{"compound": "YTiBr2Cl4", "space_group": "P1", "method": "r2SCAN+D3(BJ)", "ΔEf [eV atom⁻¹]": -2.20}
{"compound": "NaInSnF6", "space_group": "P312", "method": "DFT-PBEsol", "softest optical mode frequency at q = 0 (negative if unstable) [cm⁻¹]": 51.13, "mean high-frequency relative permittivity": 2.551, "n_avg (long-wavelength limit, mean over directions)": 1.597, "signed birefringence (nε − nω)": 0.028}
{"compound": "distrontium stannate", "space_group": "Cmce", "system": "at 10 GPa", "method": "rigid-ion Morse (force field)", "remark": "doubtful: the result may have an error that comes from the set-up or the analysis; without LO-TO splitting", "top zone-centre optical mode [cm⁻¹]": 859}
{"compound": "chalcopyrite silver gallium diselenide", "system": "at 6 GPa", "method": "MACE-MPA-0 (machine-learned potential)", "remark": "without LO-TO splitting", "top zone-centre optical mode [cm⁻¹]": 263, "measured": "AgGaSe2 (I-42d) at ambient pressure: highest zone-centre phonon 252.1 cm⁻¹ (polarised infrared spectroscopy)"}
{"compound": "CaAuZn2Sn", "space_group": "I4mm", "method": "MACE-MPA-0 (machine-learned potential)", "remark": "without LO-TO splitting", "top zone-centre optical mode [cm⁻¹]": 151}
{"compound": "rhombohedral barium titanium oxide", "system": "-0.8% biaxial strain in the (11-20) plane", "method": "DFT-PBEsol", "softest optical mode frequency at q = 0 (negative if unstable) [cm⁻¹]": 155.8, "mean high-frequency relative permittivity": 6.142, "n_avg (long-wavelength limit, mean over directions)": 2.478, "measured": "unstrained BaTiO3 (P4mm): electronic permittivity 5.76 (square of refractive index), refractive index 2.4 (average index)"}
{"compound": "TiFeIrIn", "space_group": "F-43m", "method": "DFT-HSE06", "remark": "without LO-TO splitting", "top zone-centre optical mode [cm⁻¹]": 252}
{"compound": "ordered K2Sr2As0.5P0.5Bi", "space_group": "I4mm", "method": "DFT-r2SCAN", "V/N [Å³ per atom]": 41.4}
{"compound": "ordered Ba2SeBr0.5Cl1.5", "space_group": "Cm", "method": "DFT-r2SCAN", "V/N [Å³ per atom]": 35.2}
{"compound": "NaLiSnF6", "space_group": "P312", "system": "on the lattice of NaLiTiF6", "method": "DFT-r2SCAN", "static dielectric constant": 6.0}
{"compound": "MgTiF6", "space_group": "C2/m", "method": "DFT-r2SCAN", "static dielectric constant": 6.0}
{"compound": "Cd2HgZnSe4", "space_group": "P3m1", "method": "PET-MAD-S 1.6+D3(BJ) (machine-learned potential)", "V/N [Å³ per atom]": 27.0}
{"compound": "Sr6HfO8", "space_group": "Fm-3m", "method": "r2SCAN+rVV10", "calculated band gap [eV]": 4.07}
{"compound": "CoPdNi4", "space_group": "P2/m", "method": "PBEsol+SOC", "calculated band gap [eV]": 0.00}
{"compound": "cadmoselite (cadmium(II) selenide)", "method": "DFT-HSE06", "calculated smallest direct gap [eV]": 1.536, "measured": "band gap 1.75 eV (hexagonal)"}
{"compound": "ZrPd2Ga", "space_group": "P63/mmc", "method": "MACE-MPA-0 (machine-learned potential)", "V/N [Å³ per atom]": 17.5}